Computed values

DFT (LDA) gives a free-standing 2D crystal of GeSe a calculated largest gap near E_F of 0.870 eV and a calculated energy of the lowest unoccupied state relative to the highest occupied state of 0.870 eV.
DFT-PBE predicts that a Cl dopant on a S site in Li₂SrGeS₄ in I4̄2m (25% Cl doping, +0.8% biaxial strain in the (001) plane) has a calculated largest gap near E_F of 1.078 eV and a calculated energy of the lowest unoccupied state relative to the highest occupied state of 0.000 eV. Experiment gives undoped Li2SrGeS4 (I-42m) a band gap of 3.75 eV (powder, optical absorption edge).